Simulation summary

Ni7Ge2Si2 [P3m1], at 6 GPa / r2SCAN meta-GGA / volume: 11.4 Å³/atom
In$_5$GaAs$_3$Sb$_3$ [Pmm2, #25], +1.2% uniaxial strain along [100] / r2SCAN meta-GGA / longest distance from Sb to its first shell of neighbours: 2.837 Å / mean transverse strain: -0.317 %
Au$_2$PtCd$_3$ [P4/mmm, #123] / DFT-LDA (remark: doubtful: it includes the strain energy of another functional's geometry) / energy of formation: -0.24 eV/atom
YZnPb [P63/mmc], -2.25% biaxial strain in the (11-20) plane / r2SCAN meta-GGA / strain normal to the (11-20) plane: 1.520 %
GaSrB$_2$O$_6$ [R$\bar{3}$, #148] / DFT (PBEsol) / energy of formation: -2.32 eV/atom
In$_3$PAs$_2$ [I$\bar{4}$m2, #119] / DFT (PBEsol) (remark: without LO-TO splitting) / top optical phonon: 298 cm-1
TiSnS4 [P-4m2] / TPSS (remark: doubtful: it includes the strain energy of another functional's geometry) / energy of formation: -0.85 eV/atom
Pb4Po3Te [Pm-3m] / optB88-vdW / shear modulus (Hill average): 22.74 GPa / Young's modulus (Hill average): 57.37 GPa / elastic constant C11: 109.4 GPa / elastic constant C12: 5.43 GPa / elastic constant C44: 12.08 GPa
Pd$_6$IrCr [P4/mmm, #123] / PET-OMat-S (machine-learned potential) / energy of formation: 0.05 eV/atom
CuCN [P6mm] / PBEsol+D3(BJ) (remark: doubtful: it relaxed to a cell whose proportions differ from the given one's by over 8%) / volume: 13.6 Å³/atom
AlIn$_2$CuO$_5$ [P3m1, #156] / r2SCAN+rVV10 / density: 6.249 g/cm³ / mean distance to the nearest neighbour: 2.043 Å / lattice constant a: 3.186 Å / lattice constant c: 12.10 Å / mean distance from the In site to its 3 nearest neighbours: 2.037 Å
AuCa$_2$O$_2$Cl [R$\bar{3}$m, #166], +2% biaxial strain in the (0001) plane, other dimensions held / RS-DDH (remark: doubtful: the k-points may have missed a band edge, or a crossing of bands) / theoretical band gap: 4.93 eV
Ga$_2$MgAg$_2$Y$_2$ [P1, #1], P1 order / DFT-LDA / density of states within about 0.4 eV of the Fermi level: 0.599 states/eV per atom
antifluorite Rb$_2$O, at 1 GPa / HSE06 hybrid DFT / volume: 25.0 Å³/atom; vs experiment: Rb2O (Fm-3m) at ambient pressure: volume = 25.52 Å³/atom (diffraction)
SnMgPAs [I2$_1$2$_1$2$_1$, #24] / DFT (PBEsol) / mean electron mass: 0.09 m_e
RhBaSeO$_6$ [P312, #149] / DFT (PBEsol) / spin polarisation near the Fermi level: -74.77 % / largest spin moment on one atom: 0.533 μB